DFT (PBE) run on SnC (P63mc) finished: hole effective mass mh* harmonically averaged over directions = 0.229 m_0
PET-OMat-S (machine-learned potential) run on ordered In0.5Ga0.5Sb0.25As0.75 (Pm, #6) finished: heat of formation = -0.22 eV/atom
DFT (PBE) run on W3CrB8 (P3m1, #156) finished: cell volume per atom = 8.9 A^3/atom
r2SCAN meta-GGA run on C15 KBi2 finished: bulk modulus B = 32 GPa
PET-MAD-S 1.6 (machine-learned potential) run on Hf3Ta2NbC6 (C2/m, #12), +1% biaxial strain parallel to (001) finished: cell volume per atom = 11.9 A^3/atom
GFN1-xTB (tight binding) run on SiGe (P3m1), -0.5% uniaxial strain along [1-100] finished: cell volume per atom = 23.1 A^3/atom
DFT-LDA run on perovskite KTaO3 finished: calculated bandgap energy = 2.12 eV [experiment: band gap 3.6 eV (perovskite)]
PET-MAD-S 1.6 (machine-learned potential) run on ordered Cd0.75Zn0.25S (Pm, #6), -0.5% biaxial strain parallel to (001) finished: total energy per atom referenced to zero strain = 0.387 meV atom⁻¹, avg. in-plane stress (+ = tension) = -0.524 GPa
DFT-LDA run on ordered Hf0.5Zr0.5O2 (Pmmn, #59) finished: a-axis length = 3.545 Å, unit-cell edge length b = 3.545 Å, c lattice constant = 10.19 Å, mass density = 8.656 g/cm^3, mean distance to the closest neighbouring atom = 2.063 Å
LDA (VWN) run on Nb2V2CN3 (Imm2), +3% uniaxial strain along [001] finished: D(E) averaged from about 0.2 eV below to about 0.2 eV above EF = 0.510 states/eV per atom
r2SCAN+D3(BJ) run on TaPtTe4 (P2/m, #10) finished: heat of formation = -0.29 eV/atom
GW (G₀W₀@PBE) run on CsPbBr2I (P4/mmm, #123) finished: calculated bandgap energy = 2.06 eV
DFT (PBEsol) run on Co2NiSi6 (I4/mmm), +2.4% biaxial strain in the (001) plane, other dimensions held finished: calculated bandgap energy = 0.00 eV
DFT-LDA run on HfSSe (P-3m1, #164), P-3m1 chemical order, 25% hetero-pairs finished: calculated bandgap energy = 0.47 eV
PBE+D3(BJ) run on rhombohedral Sb2Se3 finished: bulk modulus B = 41 GPa [experiment: Sb2Se3 (Pnma): bulk modulus 32.7 GPa (powder, pressure-volume equation of state)]
HSE06 hybrid DFT run on BiSb3S3Te3, 2D form (remark: doubtful) finished: CBM depth below vacuum = 4.12 eV
GW (G₀W₀@PBE) run on stishovite (SiO2), +2.4% axial strain along [110] at fixed cross-section finished: calculated smallest valence-to-conduction band gap at the same k-point = 7.410 eV [experiment: unstrained SiO2 (P42/mnm): optical gap 8.75 eV (single crystal, 290 K, optical absorption threshold)]
DFT-LDA run on L10 FeNi finished: net magnetization = 1.60 μB/atom [experiment: Fe0.5Ni0.5 (alloy, Fm-3m): saturation moment per atom 1.56 μB (single crystal, 300 K, disordered, volume magnetization)]
r2SCAN meta-GGA run on Sr3Mn2O8 (R-3m, #166) finished: largest local spin magnetic moment μ_spin = 1.681 Bohr magnetons
LAK run on ordered Sn0.5Si0.5O2 (Pnc2, #30) (remark: doubtful: it relaxed to a cell whose proportions differ from the given one's by over 8%) finished: electron effective mass m* = 0.33 m_0
DFT (PBEsol) run on TaVO5 (P2/m, #10) finished: cell volume per atom = 12.5 A^3/atom [experiment: TaVO5 (Pnma): volume 16.19 Å³/atom (diffraction)]
CHGNet 0.3.0 (machine-learned potential) run on Na2CoFeF6 (C2/m) finished: lowest zone-center optical phonon frequency (negative if imaginary) = 51.03 cm⁻¹
DFT (PBEsol) run on ordered LiTa0.5Nb0.5O3 (C2, #5), [010] axis strained uniaxially by +1% finished: cell volume per atom = 12.0 A^3/atom
r2SCAN meta-GGA run on GaAl2As3 (P3m1, #156), -2.4% biaxial strain parallel to (0001) (remark: without LO-TO splitting) finished: maximum zone-center phonon frequency (no LO-TO splitting) = 389 cm⁻¹